First-principles data

At the PBE level, TiHf2C3 (#164) shows a volume of 11.8 Å³ per atom.
According to LDA, CGSe (CuGaSe2) (#123) (-3% uniaxial strain along [001]) has a density of states within about 0.2 eV of the Fermi level of 0.386 states/eV per atom and a mean Fermi velocity of 7.544 10⁵ m/s.
At the revPBE level, Sn2In3Pt3 (#25) shows a calculated band gap of 0.00 eV.
At the PET-OMat-S+D3(BJ) (machine-learned potential) level, Sn3S5Se (#156) shows a volume of 23.2 Å³ per atom.
According to PBE, Ru2TaSrSi2 (#99) has an energy of formation of -0.29 eV per atom.
According to PBE, Li2NbOsO6 (R3) (-0.8% biaxial strain in the (0001) plane) has a lattice constant a of 5.127 Å, a lattice constant c of 13.81 Å, a density of 6.228 g/cm³, a mean distance to the nearest neighbour of 1.966 Å, a shortest distance from Nb to its first shell of neighbours of 1.963 Å and a longest distance from Nb to its first shell of neighbours of 2.021 Å.
At the PBEsol level, ordered Hf0.5Zr0.5O2 (#65) (+2.25% shear strain between [100] and [010]) shows a calculated band gap of 3.52 eV.
At the PBEsol level, Cu5Ni (#123) shows a lattice constant a of 2.505 Å, a lattice constant c of 10.61 Å, a density of 9.391 g/cm³ and a mean distance to the nearest neighbour of 2.488 Å.
According to PBE, CsCl-type ruthenium monoaluminide has a density of states within about 0.2 eV of the Fermi level of 0.819 states/eV per atom, a mean Fermi velocity of 5.416 10⁵ m/s, a shear modulus (Hill average) of 106.2 GPa, a Young's modulus (Hill average) of 271.4 GPa, an elastic constant C11 of 313.4 GPa and an elastic constant C12 of 148.7 GPa. Experiment gives it a shear modulus of 106 GPa (polycrystal, experimental column of Table 8) and a Young's modulus of 271 GPa (polycrystal, experimental column of Table 8).
According to PBE, L10 NiCu (P4/mmm) (+4.5% biaxial strain in the (100) plane) has a mean Fermi velocity of 2.651 10⁵ m/s and an energy relative to the unstrained cell of 37.47 meV/atom.
According to GW (G₀W₀@PBE), BiSbS3 (#160) has a calculated band gap of 0.88 eV.
According to GW (G₀W₀@PBE), fluorite-type magnesium difluoride (#225) has a calculated band gap of 10.22 eV. Experimentally, MgF2 (P42/mnm) has a band gap of 12.0 eV.
According to LDA, PtNiF6 (#148) (-1.5% biaxial strain in the (0001) plane) has a lattice constant a of 4.696 Å, a lattice constant c of 13.65 Å, a density of 7.026 g/cm³, a mean distance to the nearest neighbour of 1.926 Å, a shortest distance from Ni to its first shell of neighbours of 1.924 Å and a longest distance from Ni to its first shell of neighbours of 1.924 Å. In experiments on unstrained PtNiF6 (LiSbF6 type, R-3), a = 4.94, c = 13.69 Å (powder) and the density is 6.35 g/cm³ (powder).
At the vdW-DF2 level, NbZr2N3 (#139) shows a calculated band gap of 0.00 eV.
At the PBEsol level, Ru2SrBaO6 (#123) shows a net moment of 0.00 μB per atom.
At the SevenNet-l3i5 (machine-learned potential) level, ordered PdSi0.25Ge0.75 (#6) shows a bulk modulus of 122 GPa.
According to PBE, ZrHf2Ge3N8 (#1) (on the lattice of Hf2ZrSi3N8) (remark: doubtful) has a hole mass (harmonic mean over directions) of 1.949 m_e.
At the PBE+U level, Pd4Gd3As2P2 (#47) shows a lattice constant a of 4.078 Å, a lattice constant b of 4.167 Å and a lattice constant c of 12.46 Å.
According to PET-OMAD-S (machine-learned potential), Al5B2As7 (R3m) has an elastic constant C44 of 36.72 GPa, a Poisson's ratio (Hill average) of 0.273, a Vickers hardness (empirical estimate) of 6.244 GPa, a longitudinal speed of sound in a polycrystal of 5.766 km/s, a transverse speed of sound in a polycrystal of 3.221 km/s and an elastic Debye temperature of 391.6 K.
At the SevenNet-0 (machine-learned potential) level, Al2LuLaO6 (#121) shows a volume of 10.6 Å³ per atom.
At the PBEsol level, ZnNi2Si (#225) shows a calculated band gap of 0.00 eV.
At the PET-OMat-S (machine-learned potential) level, V3ReS6Se2 (P3m1) (remark: doubtful: it includes the strain energy of another functional's geometry) shows an energy of formation of -0.67 eV per atom.
According to PBEsol, MnMg6LiO8 (#123) (+1% biaxial strain in the (100) plane) has a density of states within about 0.4 eV of the Fermi level of 0.045 states/eV per atom, a largest spin moment on one atom of 3.179 μB, an energy relative to the unstrained cell of 1.689 meV/atom and a mean in-plane stress, positive in tension of 2.892 GPa.
At the PBEsol level, Pb3S2Se (#139) (-0.5% biaxial strain in the (001) plane) shows a strain normal to the (001) plane of 0.099 %.